Crystal & Symmetry & System & experimental value & Functional & Remark & Result \\
\hline
CeSbTe & - & (001)-oriented slab, approx. thickness 9 Å, Se instead of the outermost Te & - & WC & - & work function φ 4.21 eV \\
tetragonal Zn$_2$Ru$_2$YC & #123 & P$_{\mathrm{C}}$ center, site fraction 1/4 & - & AM05 & - & DOS near E$_F$ (about ±0.4 eV) 0.398 states/eV per atom \\
orthorhombic rubidium permanganate & #62 & (001)-oriented surface, 3.8 Å thin film & - & DFT-r2SCAN & - & ionization potential 7.64 eV \\
delta′-SrSiO3 & P21/c & Ga substituting for Si (site 1 of 2), 1 in 8 & - & DFT-HSE06 & - & calculated largest E$_g$ near the Fermi energy 4.342 eV; calculated gap between the highest occupied and lowest unoccupied levels 1.824 eV; total spin magnetic moment of the cell 1 μ_B; highest spin moment of any atom 0.783 μ_B \\
rhombohedral Cu$_4$Ag$_2$Pt & #160 & (11$\bar{2}$0)-oriented surface, 5.4 Å thin film & - & DFT-PBEsol & - & calculated band gap 0.00 eV \\
trigonal Ga$_2$InN$_2$As & #156 & - & - & SevenNet-l3i5 (machine-learned potential) & - & lowest zone-center optical phonon frequency (negative if imaginary) 56.10 cm^-1 \\
trigonal Al$_3$InN$_2$As$_2$ & #156 & - & - & DFT-r2SCAN & - & calculated band gap 0.00 eV \\
orthorhombic FeMnB$_2$ & #38 & (010)-oriented surface, 8.7 Å thin film & - & DFT-HSE06 & - & work function φ 4.13 eV \\
NbPt2 & Immm & - & a = 2.801, b = 3.951, c = 8.459 Å (diffraction, on the paper's own axes) & DFT-r2SCAN & - & cell parameter a 2.806 angstrom; cell length b 3.970 angstrom; c-axis length 8.519 angstrom \\
RbMoPO5Cl & P4/nmm & (100) surface, 9.7 Å film & - & DFT-PBEsol & - & highest spin moment of any atom 0.371 μ_B \\
rhombohedral Al$_8$Cr$_5$ & #160 & - & - & PBEsol+DMFT & - & largest paramagnetic-state d-shell local moment at long times 1.023 μ_B; max. d-shell μ$_{inst}$ 2.250 μ_B \\
monoclinic Cu$_5$Ni$_6$Ta & #10 & (001)-oriented surface, 6.1 Å thin film & - & HSEsol & - & work function φ 4.70 eV \\
orthorhombic AlCuSTe & #24 & Sn$_{\mathrm{Al}}$ center, site fraction 1/8 & - & DFT-HSE06 & doubtful & calculated largest E$_g$ near the Fermi energy 0.478 eV \\
tetragonal chromium monosilicide & #129 & - & CrSi (P213): formation enthalpy -15 kcal/mol, or -0.325 eV/atom (298 K) & DFT-r2SCAN & - & ΔH$_f$ -0.14 eV per atom \\
La2Pd3AuSb4 & P-4m2 & neutral Au-on-La antisite, 30-atom cell & - & DFT-HSE06 & - & DOS near E$_F$ (about ±0.4 eV) 0.293 states/eV per atom \\
orthorhombic PdKH & #63 & (100)-oriented surface, 8.2 Å thin film & - & DFT-HSE06 & - & calculated minimum direct energy gap 1.485 eV \\